compound, space group, system, functional, remark, result, expt.
cubic NaTaO3, Pm-3m, -, GW (G₀W₀@LDA), -, theoretical band gap 3.9 eV, "NaTaO3 (orthorhombic, Pnma): band gap = 4.1 eV (direct)"
Co2Er6Sn, No. 71, -, DFT-PBE, -, volume per atom 24 Å^3/atom, -
ordered Cd0.8Hg0.2S, No. 156, +0.8% axial strain in the [0001] direction, DFT-PBEsol, -, lattice constant a 4.128 Å; lattice parameter c 33.93 Å; density 5.378 g cm⁻³; mean nearest-neighbour (NN) spacing 2.531 Å; shortest Hg–neighbor distance in the first coordination shell 2.544 Å; longest center-to-vertex distance in the Hg coordination polyhedron 2.550 Å, "unstrained Cd0.8Hg0.2S (phase not stated): density = 5.492 g/cm³ (orthorhombic, calculated from X-ray cell)"
BMn3O7P, No. 8, -, PBE+U, -, maximum local spin moment 4.640 Bohr magnetons, -
Mo2NbS5Se3W, -, "atomically thin sheet, strained +2% along both in-plane axes", DFT-PBE, doubtful, E_vac − EF 5.6 eV, -
gamma-CuI, F-43m, -1% biaxial strain in the (111) plane, rSCAN, -, theoretical band gap 1.5 eV, unstrained CuI (F-43m): band gap = 2.95 eV
ordered CdS0.5Se0.5, No. 156, -, DFT-PBE, -, density 4.992 g cm⁻³; mean nearest-neighbour (NN) spacing 2.600 Å; lattice constant a 4.291 Å; lattice parameter c 7.007 Å; mean Cd-site bond distance (CN = 4) 2.629 Å, -
ordered Hf1.5Zr0.5N, No. 74, -, DFT-PBE, -, volume per atom 16 Å^3/atom, -
Ge2NiPt2, No. 38, at 7.5 GPa, DFT-PBE, -, longest center-to-vertex distance in the Ge coordination polyhedron 2.695 Å; ΔV/V -4.404 %, -
ordered Sc0.6In0.4N, No. 166, ε_biax = +1.2% in the (0001) plane, DFT-PBEsol, -, direction-averaged hole mass mh (harmonic mean) 0.566 m_e; E(ε) − E(0) 4.425 meV per atom; mean in-plane normal stress in the tension-positive convention 5.167 GPa, -
Nb3O8W, No. 12, ε_biax = -0.75% in the (001) plane, WC, -, average DOS within approximately ±0.4 eV of the Fermi level 0.437 states/eV per atom, -
OSn, No. 31, "-3% (010) biaxial strain, out-of-plane dimension fixed", LAK, -, direction-averaged hole mass mh (harmonic mean) 0.972 m_e, -